Simulation summary

Experimentally, CsF (Fm-3m) has a static permittivity of 8.08 (293 K). When CsCl-type CsF [Pm-3m] is calculated with GGA-PBEsol, the static k value is 19.1.

When wurtzite ZnSe [P63mc] (+1% biaxial strain in the (0001) plane) is calculated with Stillinger-Weber (force field), the strain energy is 1.594 meV/atom and the mean in-plane stress (negative in compression) is 1.140 GPa.

We ran SevenNet-l3i5 (machine-learned potential) on MgZn3Cd2O6 [Cm] (+2% biaxial strain parallel to (100)) and found that its strain energy is 4.614 meV/atom and its mean in-plane stress (negative in compression) is 2.685 GPa.

When Heusler Cu2CoSn is calculated with r²SCAN (remark: doubtful: the run may have ended in a false, metastable or unconverged electronic or spin state), the cell volume per atom is 13.7 Å³/atom.

When Mo2SSe2Te [P3m1] (+0.75% biaxial strain parallel to (0001)) is calculated with PET-MAD-S 1.6+D3(BJ) (machine-learned potential), the cell volume per atom is 21.3 Å³/atom.

When Cu (under uniaxial strain of +2% in the [111] direction) is calculated with GFN1-xTB (tight binding), the strain energy is 0.718 meV/atom and the uniaxial tensile stress (negative in compression) is 0.990 GPa.

When a free-standing 2D crystal of WReSe4 is calculated with PBEsol+SOC, the density of electronic states g(E) within roughly 0.2 eV on either side of the Fermi level is 0.430 states/eV per atom.

We ran PET-OMat-S (machine-learned potential) on CoPtPdNi [P4mm] and found that its bulk modulus B0 is 170 GPa.

We ran PBE+D3(BJ) on TiSn2Se6 [P-3m1] and found that its a is 3.736 angstrom, its lattice constant c is 17.79 angstrom, its D_calc is 5.859 g/cm³ and its mean nearest-neighbour distance is 2.666 angstrom.

When a free-standing 2D crystal of SnMgO2 is calculated with r²SCAN, the electron band mass is 0.70 m0.

When TaNbO5 [Pmn2_1] is calculated with PBE0@PBE, the computed energy gap is 4.77 eV.

When Pb3Ge7C2 [Cm] is calculated with PET-OMAD-S (machine-learned potential), the bulk modulus B0 is 49 GPa.

When hcp Pd [P6_3/mmc] is calculated with GGA-PBE, the wavenumber of the lowest-lying optical phonon at the Brillouin zone centre (negative if imaginary) is 66.18 cm^-1.

When zinc-blende ZnS is calculated with GGA-PBEsol, the relative energy vs. the P3m1 polymorph is -0.93 meV/atom.

We ran GFN1-xTB (tight binding) on NbWMo2S8 [P3m1] (+2.25% biaxial strain in the (0001) plane) and found that its cell volume per atom is 17.8 Å³/atom.

When GaAlSb2 [Cm] (+0.8% biaxial strain parallel to (001)) is calculated with DFT-LDA (remark: doubtful: the gap is so narrow that the bands may be inverted), the electron band mass is 0.07 m0.